First-principles data

Task: estimate the r2SCAN+rVV10 result for Au3F8 (space group No. 14).
Answer: volume 14.0 Å³/atom
In the lab, it shows a volume of 14.71 Å³/atom (diffraction).

Q: What does r2SCAN give for a random alloy of W0.5Ta1.5B (space group I4/mcm) (remark: The cell didn't keep the structure that is given, since the atoms of one kind of site moved 0.22 Å together, so its values are those of a distorted form)?
A: The volume is 13.2 Å³/atom.

Task: estimate the r2SCAN+U result for a random alloy of Ca0.4Sr0.6Ni4O8 (space group No. 166).
Answer: volume 12.4 Å³/atom

Q: What does r2SCAN+rVV10 give for a random alloy of CuGa(Te0.104Se0.896)2 (space group No. 122)?
A: The volume is 22.1 Å³/atom.

Q: What does r2SCAN give for a random alloy of CuIn0.233Rh0.767O2 (space group No. 166)?
A: The volume is 12.1 Å³/atom.

Task: estimate the r2SCAN+rVV10 result for thallium(III) chloride (space group No. 12).
Answer: volume 27.7 Å³/atom

Task: estimate the r2SCAN+U result for MgV6O15 (space group No. 8).
Answer: volume 12.2 Å³/atom

Q: What does r2SCAN give for BaSr2MgSi2O8 (space group No. 164)?
A: The volume is 13.1 Å³/atom.

Task: estimate the r2SCAN+U result for a random alloy of GdTi0.375Sc0.625O3 (space group No. 62).
Answer: volume 12.3 Å³/atom

Task: estimate the r2SCAN+rVV10 result for PbTcO4Br (space group C2/m).
Answer: volume 20.9 Å³/atom

Q: What does r2SCAN+U give for V2SiO5 (space group Fddd)?
A: The volume is 11.2 Å³/atom.

Q: What does r2SCAN give for Ag6SiO4(SO4) (space group I41/amd)?
A: The volume is 13.6 Å³/atom.
In experiments on it, the volume is 13.75 Å³/atom (diffraction).

Q: What does r2SCAN+U give for a random alloy of Y0.125Ca0.875TiO3 (space group No. 62)?
A: The volume is 11.2 Å³/atom.

Q: What does r2SCAN give for cubic perovskite CsHgF3 (space group Pm-3m)?
A: The volume is 19.3 Å³/atom.
Experimentally, CsHgF3 (Pm-3m) has a volume of 19.09 Å³/atom (diffraction).

Q: What does r2SCAN give for calcium pyroniobate (space group No. 4)?
A: The volume is 12.7 Å³/atom.
In the lab, Ca2Nb2O7 (P21) shows a volume of 12.75 Å³/atom (diffraction).

Q: What does r2SCAN give for a random alloy of La0.5Y0.5ScO3 (space group No. 62)?
A: The volume is 12.8 Å³/atom.

Q: What does r2SCAN+U give for TiVO3 (space group No. 161)?
A: The volume is 10.4 Å³/atom.

Task: estimate the r2SCAN result for WNiP (space group No. 189).
Answer: volume 12.2 Å³/atom

Task: estimate the r2SCAN+rVV10 result for Ba6IrAu (space group No. 12).
Answer: volume 49.8 Å³/atom

Task: estimate the r2SCAN+rVV10 result for Bi4As2Se3 (space group No. 164).
Answer: volume 28.0 Å³/atom

Q: What does r2SCAN give for a random alloy of Mn3.75Zr1.25Si3 (space group No. 193)?
A: The volume is 14.7 Å³/atom.

Q: What does r2SCAN give for ordered In1.5Al0.5O3 (space group No. 148)?
A: The volume is 11.8 Å³/atom.